DFT results

At the PET-MAD-S 1.6 (machine-learned potential) level, rhombohedral GaAl₃N₄ (R-3m) (-3% (0001) biaxial strain) shows a volume per atom of 8.1 A^3/atom.

According to optB88-vdW, In3B2AsSb4 (R3m) has an electronic density of states near the Fermi level (within about 0.2 eV) of 0.146 states/eV per atom.

At the DFT (r2SCAN) level, cubic Li₃Sb (Fm-3m) shows a volume per atom of 17.5 A^3/atom. In the lab, it shows a volume of 17.75 Å³/atom (diffraction).

According to DFT (r2SCAN), LiIrSe2 (R-3m) has an orientationally averaged effective hole mass (harmonic average) of 1.049 m0.

According to DFT (PBEsol), triclinic YSc₃S₈ (P1) has a frequency of the lowest Γ-point optical mode (negative values denote imaginary frequencies) of 83.12 cm-1, a mean clamped-ion dielectric constant of 8.891 and a zero-frequency electronic refractive index (directional average) of 2.982.

At the DFT (PBEsol) level, YPtAs (P63mc) shows an elastic stiffness constant C33 of 122.9 GPa, an elastic stiffness constant C44 of 46.34 GPa, a Poisson's ratio (Voigt–Reuss–Hill average) of 0.330, a polycrystalline longitudinal sound velocity of 4.234 km s⁻¹, a polycrystalline transverse sound velocity of 2.131 km s⁻¹ and a Debye temperature derived from elastic moduli of 263.5 K.

At the DFT (PBEsol) level, rhombohedral KNa₂P (R3m) shows a K0 of 15 GPa.

According to DFT (r2SCAN), hexagonal W₃Te₄ (P6₃/m) (+3% axial strain along [1-100] at fixed cross-section) has a frequency of the lowest Γ-point optical mode (negative values denote imaginary frequencies) of 36.66 cm-1.